DFT results

With r2SCAN, we obtain for Gd2BiO2 [I4/mmm] a largest atomic magnetic moment of 6.85 Bohr magnetons, a spontaneous magnetization of 0.00 T, a magnitude of the spin polarisation of the Fermi-level density of states of 0.00 % and an energy gain of the FM state over the most stable alternative spin configuration of -8 meV per magnetic atom.
Experiment gives BaMnF4 (Cmc21) an ordered moment of 4.8 μB (for Mn, neutron diffraction). Calculations on orthorhombic barium manganese fluoride (BaMnF4) [Cmc2_1] with r²SCAN+U yield a largest atomic magnetic moment of 4.20 Bohr magnetons, a spontaneous magnetization of 0.00 T and an energy gain of the FM state over the most stable alternative spin configuration of -15 meV per magnetic atom.
With r2SCAN, we obtain for rhombohedral TaAc6O12 [R-3] a largest atomic magnetic moment of 0.15 Bohr magnetons, a spontaneous magnetization of 0.03 T, a magnitude of the spin polarisation of the Fermi-level density of states of 98 % and an energy gain of the FM state over the most stable alternative spin configuration of 8 meV per magnetic atom.
Calculations on triclinic Sn7HgSr8O24 [P-1] with r²SCANh yield a largest atomic magnetic moment of 0.44 Bohr magnetons and a spontaneous magnetization of 0.00 T.
With r²SCAN+U, we obtain for monoclinic Mn11Na4O24 [C2/m] (remark: the magnetic order is undecided) a largest atomic magnetic moment of 2.68 Bohr magnetons, a spontaneous magnetization of 0.81 T and an energy gain of the FM state over the most stable alternative spin configuration of 0.0 meV per magnetic atom.
Calculations on Y2Cu2O5 [Pm] with r²SCAN+U yield a largest atomic magnetic moment of 0.63 Bohr magnetons, a spontaneous magnetization of 0.00 T and an energy gain of the FM state over the most stable alternative spin configuration of -45 meV per magnetic atom.
With r2SCAN, we obtain for Mn2ZrO6 [Pbcn] a largest atomic magnetic moment of 2.39 Bohr magnetons, a spontaneous magnetization of 0.00 T and an energy gain of the FM state over the most stable alternative spin configuration of -37 meV per magnetic atom.
Calculations on tetragonal Al2ThLa8SrN5 [P4/mmm] with r2SCAN (remark: the magnetic order is undecided) yield a largest atomic magnetic moment of 0.03 Bohr magnetons, a spontaneous magnetization of 0.02 T and a magnitude of the spin polarisation of the Fermi-level density of states of 1 %.
With HSE06, we obtain for orthorhombic nickel metavanadate (NiV2O6) [Pmma] (remark: the magnetic order is undecided) a largest atomic magnetic moment of 1.71 Bohr magnetons and a spontaneous magnetization of 0.20 T.
With r2SCAN, we obtain for orthorhombic IrNd2La [Pnma] (remark: 4f moments left out) a largest atomic magnetic moment of 0.05 Bohr magnetons, a spontaneous magnetization of 0.05 T and a magnitude of the spin polarisation of the Fermi-level density of states of 9 %.
With HSE06, we obtain for orthorhombic TaGd3O4N2 [Cmc2_1] (remark: the magnetic order is undecided) a largest atomic magnetic moment of 6.87 Bohr magnetons, a spontaneous magnetization of 0.00 T and an energy gain of the FM state over the most stable alternative spin configuration of -2 meV per magnetic atom.
Calculations on cubic IrRuMnSi [F-43m] with r2SCAN yield a largest atomic magnetic moment of 3.62 Bohr magnetons, a spontaneous magnetization of 0.00 T, a magnitude of the spin polarisation of the Fermi-level density of states of 0.00 % and an energy gain of the FM state over the most stable alternative spin configuration of -5 meV per magnetic atom.
Calculations on monoclinic thorium dinitride (ThN2) [C2/m] with r2SCAN yield a largest atomic magnetic moment of 0.28 Bohr magnetons and a spontaneous magnetization of 0.00 T.
Measurements on Y2NiMnO6 (P21/c) find an ordered moment of 3.12 μB (for Mn, 10 K, neutron powder diffraction) and a saturation moment per atom of 0.485 μB (polycrystal, magnetisation at 5 K and 5 T). With r²SCAN+U, we obtain for double perovskite YNMO a largest atomic magnetic moment of 2.71 Bohr magnetons, a spontaneous magnetization of 0.54 T and an energy gain of the FM state over the most stable alternative spin configuration of 13 meV per magnetic atom.
Calculations on Nd8SiO4(AsO4)7 [I222] with r2SCAN (remark: 4f moments left out; the magnetic order is undecided) yield a largest atomic magnetic moment of 0.18 Bohr magnetons, a spontaneous magnetization of 0.02 T and an energy gain of the FM state over the most stable alternative spin configuration of 0.0 meV per magnetic atom.
With r2SCAN, we obtain for orthorhombic IrWSi [Pnma] a largest atomic magnetic moment of 0.35 Bohr magnetons, a spontaneous magnetization of 0.00 T, a magnitude of the spin polarisation of the Fermi-level density of states of 0.00 % and an energy gain of the FM state over the most stable alternative spin configuration of -17 meV per magnetic atom.
Calculations on monoclinic Hf3UC4 [C2/m] with r2SCAN (remark: the magnetic order is undecided) yield a largest atomic magnetic moment of 0.78 Bohr magnetons, a spontaneous magnetization of 0.00 T, a magnitude of the spin polarisation of the Fermi-level density of states of 0.00 % and an energy gain of the FM state over the most stable alternative spin configuration of -3 meV per magnetic atom.
Calculations on orthorhombic InZn3Co12N3 [Amm2] with r2SCAN yield a largest atomic magnetic moment of 2.08 Bohr magnetons, a spontaneous magnetization of 0.85 T, a magnitude of the spin polarisation of the Fermi-level density of states of 41 % and an energy gain of the FM state over the most stable alternative spin configuration of 6 meV per magnetic atom.
Calculations on tetragonal CdSc16Ge11 [P-4] with r2SCAN (remark: the magnetic order is undecided) yield a largest atomic magnetic moment of 0.10 Bohr magnetons, a spontaneous magnetization of 0.03 T and a magnitude of the spin polarisation of the Fermi-level density of states of 42 %.
Calculations on La2NiRuGe2 [P-4m2] with r2SCAN (remark: the magnetic order is undecided) yield a largest atomic magnetic moment of 0.37 Bohr magnetons, a spontaneous magnetization of 0.05 T, a magnitude of the spin polarisation of the Fermi-level density of states of 37 % and an energy gain of the FM state over the most stable alternative spin configuration of 2 meV per magnetic atom.
Calculations on cubic NiBa4Li [F-43m] with r2SCAN yield a largest atomic magnetic moment of 0.07 Bohr magnetons, a spontaneous magnetization of 0.03 T and a magnitude of the spin polarisation of the Fermi-level density of states of 31 %.
Calculations on tetragonal W4Ni2O11Te2 [I4/mmm] with r2SCAN (remark: the magnetic order is undecided) yield a largest atomic magnetic moment of 0.51 Bohr magnetons, a spontaneous magnetization of 0.04 T, a magnitude of the spin polarisation of the Fermi-level density of states of 21 % and an energy gain of the FM state over the most stable alternative spin configuration of 0.0 meV per magnetic atom.
Calculations on orthorhombic Cm3TaO7 [Cmcm] with r²SCAN+rVV10 yield a largest atomic magnetic moment of 6.42 Bohr magnetons, a spontaneous magnetization of 0.00 T and an energy gain of the FM state over the most stable alternative spin configuration of -22 meV per magnetic atom.
With r2SCAN, we obtain for cubic Co3FeMn2Si2 [Pn-3m] a largest atomic magnetic moment of 2.91 Bohr magnetons, a spontaneous magnetization of 1.21 T, a magnitude of the spin polarisation of the Fermi-level density of states of 100 % and an energy gain of the FM state over the most stable alternative spin configuration of 80 meV per magnetic atom.
Calculations on triclinic Ti3ScO8 [P-1] with r²SCAN+U (remark: the magnetic order is undecided) yield a largest atomic magnetic moment of 0.67 Bohr magnetons, a spontaneous magnetization of 0.08 T and an energy gain of the FM state over the most stable alternative spin configuration of 1 meV per magnetic atom.
Calculations on trigonal MnHgTeO6 [P312] with r²SCAN+U yield a largest atomic magnetic moment of 2.63 Bohr magnetons, a spontaneous magnetization of 0.32 T and an energy gain of the FM state over the most stable alternative spin configuration of 1 meV per magnetic atom.
With r2SCAN, we obtain for monoclinic Pd6B [C2] (remark: the magnetic order is undecided) a largest atomic magnetic moment of 0.27 Bohr magnetons, a spontaneous magnetization of 0.05 T, a magnitude of the spin polarisation of the Fermi-level density of states of 33 % and an energy gain of the FM state over the most stable alternative spin configuration of 0.0 meV per magnetic atom.
Calculations on triclinic Nb16NiBa7O48 [P1] with r²SCANh yield a largest atomic magnetic moment of 1.62 Bohr magnetons and a spontaneous magnetization of 0.02 T.
Calculations on monoclinic Mo2La5O12 [C2] with r²SCAN+U yield a largest atomic magnetic moment of 1.04 Bohr magnetons and a spontaneous magnetization of 0.00 T.
With r²SCAN+rVV10, we obtain for monoclinic IrYb3C4 [C2/m] (remark: the magnetic order is undecided) a largest atomic magnetic moment of 0.31 Bohr magnetons, a spontaneous magnetization of 0.00 T, a magnitude of the spin polarisation of the Fermi-level density of states of 0.00 % and an energy gain of the FM state over the most stable alternative spin configuration of 0.0 meV per magnetic atom.
With r2SCAN, we obtain for cubic SnCoMnLi [F-43m] a largest atomic magnetic moment of 3.81 Bohr magnetons, a spontaneous magnetization of 0.00 T, a magnitude of the spin polarisation of the Fermi-level density of states of 0.00 % and an energy gain of the FM state over the most stable alternative spin configuration of -34 meV per magnetic atom.
Calculations on tetragonal Be2CoFe [I4/mmm] with r2SCAN yield a largest atomic magnetic moment of 2.62 Bohr magnetons, a spontaneous magnetization of 0.00 T and a magnitude of the spin polarisation of the Fermi-level density of states of 0.00 %.